DFT results

Ca2SiSr (P4/mmm) by HSE12s → bulk modulus B 23 GPa
KLa2RuO6 (C2/m) by HSEsol (remark: not the ground state; without LO-TO splitting) → highest phonon wavenumber at q = 0 (without LO–TO splitting) 725 1/cm
CuGa2LaMg (I-4m2) by MACE-MPA-0 (machine-learned potential) → volume 20.9 Å^3/atom
LaY5Sc2O12 (P1) by DFT (r2SCAN) → CBM effective mass 0.64 m_0
AlK2Te4Tl (I-42m) by DFT (r2SCAN) → volume 34.4 Å^3/atom
enargite-type copper thiophosphate, under biaxial strain of +0.8% in the (001) plane by hybrid DFT (HSE06) → calculated band gap 2.26 eV
body-centered cubic molybdenum, under biaxial strain of -1.6% in the (110) plane by DFT (LDA) → volume 14.8 Å^3/atom [experimental value: unstrained Mo (Im-3m): volume = 15.58 Å³/atom (diffraction)]
CoIrMoW (Pmmm) by hybrid DFT (HSE06) → density of states within about 0.2 eV of the Fermi energy 0.374 states/eV per atom, average electron speed at the Fermi level 8.086 10⁵ m/s
AuZnZr2 (Cmmm) by HSE03 → density of states within about 0.2 eV of the Fermi energy 0.692 states/eV per atom, average electron speed at the Fermi level 5.615 10⁵ m/s
AlIrMo3Ti3 (R3) by DFT (PBEsol) → elastic stiffness coefficient c33 318.3 GPa, elastic stiffness coefficient c44 118.9 GPa, ν_VRH 0.292, v_L (polycrystal) 6.203 km s⁻¹, aggregate shear-wave velocity V_S 3.360 km s⁻¹, Debye temperature from elastic constants 451.4 K
AlCuMo3Nb3 (Pmm2) by DFT (PBEsol) → volume 15.6 Å^3/atom
Hf5S2Se6Te2 (P3m1) by r2SCAN+rVV10 → density of states within about 0.4 eV of the Fermi energy 0.180 states/eV per atom, Voigt–Reuss–Hill shear modulus 23.31 GPa, Hill-averaged Young's modulus 56.70 GPa, elastic stiffness coefficient c11 116.0 GPa, elastic stiffness coefficient c12 22.39 GPa, elastic stiffness coefficient c13 8.96 GPa